revPBE run on tetragonal BiOI (P4/nmm) (remark: it relaxed far from the starting structure; without LO-TO splitting) finished: highest phonon wavenumber at q = 0 (without LO–TO splitting) = 440 cm^-1
r2SCANh run on mercury(II) telluride (F-43m) (remark: without LO-TO splitting) finished: highest phonon wavenumber at q = 0 (without LO–TO splitting) = 102 cm^-1 [experiment: HgTe (zinc blende, F-43m): highest zone-centre phonon 116 cm⁻¹ (film, 1.5 K, resonant Raman scattering)]
r2SCAN0 run on zero-dimensional perovskite tetracesium lead hexabromide (R-3c) (remark: without LO-TO splitting) finished: highest phonon wavenumber at q = 0 (without LO–TO splitting) = 124 cm^-1 [experiment: Cs4PbBr6 (R-3c): highest zone-centre phonon 126 cm⁻¹ (film, Raman spectroscopy)]
optB88-vdW run on rubidium iron molybdate (P-3m1) (remark: without LO-TO splitting) finished: highest phonon wavenumber at q = 0 (without LO–TO splitting) = 930 cm^-1
LAK run on γ-copper monobromide (F-43m) (remark: without LO-TO splitting) finished: highest phonon wavenumber at q = 0 (without LO–TO splitting) = 116 cm^-1 [experiment: highest zone-centre phonon 138 cm⁻¹ (single crystal, 80 K, Raman)]
B3LYP run on cubic aluminum monophosphide (remark: without LO-TO splitting) finished: highest phonon wavenumber at q = 0 (without LO–TO splitting) = 432 cm^-1 [experiment: zone-centre TO phonon 54.6 meV, or 440 cm⁻¹ (300 K)]
LDA run on rock-salt burnt lime (Fm-3m) (remark: without LO-TO splitting) finished: highest phonon wavenumber at q = 0 (without LO–TO splitting) = 291 cm^-1 [experiment: highest zone-centre phonon 295 cm⁻¹ (infrared dielectric response)]
rev-vdW-DF2 run on ZrSnS3 (Pnma) (remark: without LO-TO splitting) finished: highest phonon wavenumber at q = 0 (without LO–TO splitting) = 328 cm^-1 [experiment: highest zone-centre phonon 331.5 cm⁻¹ (single crystal, 5 K, Raman)]